First-principles data

When hexagonal ReB2 [P63/mmc] (+1% uniaxial strain along [1-100]) is calculated with LDA, the density of states within about 0.2 eV of the Fermi energy is 0.213 states/eV per atom. When ZrHfSi2O8 [I-4m2] ([100] axis strained by +2.4%, remaining dimensions unchanged) is calculated with PBE, the calculated band gap is 4.56 eV. We ran HSE06+D3(BJ) on Cd6SSe5 [P3m1] and found that its calculated lowest direct band-gap energy E_dir is 1.536 eV. When KScTi2O6 [I-42m] is calculated with PBE0, the calculated lowest direct band-gap energy E_dir is 4.253 eV. We ran SCAN on 1T-MnLi2O2 and found that its highest spin moment of any atom is 4.513 μB. We ran PET-OMat-S (machine-learned potential) on Ag5Li3 [P3m1] and found that its ΔEf is -0.09 eV per atom. In experiments on unstrained La2O3 (Ia-3), the volume is 18.62 Å³/atom (diffraction). We ran PBEsol on A-type La2O3 (-2% equibiaxial strain in (0001)) and found that its atomic volume is 15.7 A^3/atom. Experiment gives unstrained Nb2O5 (C2/m) a volume of 14.64 Å³/atom (diffraction). When R-Nb2O5 [C2/m] (-1% uniaxial strain along [100]) is calculated with PW91, the atomic volume is 14.6 A^3/atom. When Ti2PdNiSi4 [Pm] (at 3 GPa) is calculated with PBEsol, the atomic volume is 13.6 A^3/atom. We ran rev-vdW-DF2 on InAl2Sc3N6 [P31m] and found that its electron band mass is 0.31 m0. We ran rigid-ion Morse (force field) on ZnMg2O3 [I4/mmm] (strained +3% in shear between [001] and [110]) and found that its strain energy is 2.918 meV/atom and its σ_shear is 3.329 GPa. Experimentally, TiO2 (P42/mnm) has a volume of 10.41 Å³/atom (diffraction). We ran PBE on columbite TiO2 and found that its atomic volume is 10.5 A^3/atom. We ran PBEsol on calcite-type GaBO3 [R-3c] (-1.2% biaxial strain in the (0001) plane) (remark: doubtful) and found that its hole effective mass (harmonic mean over directions) is 1.336 m0. When Bi [I41/amd] is calculated with LDA, the lowest zone-center optical phonon frequency (negative if imaginary) is 41.08 1/cm. We ran PBEsol+D3(BJ) on antiperovskite K3OCl and found that its atomic volume is 25.1 A^3/atom. We ran r2SCAN+D3(BJ) on Al2Se2Te [R-3m] and found that its ΔEf is -0.73 eV per atom.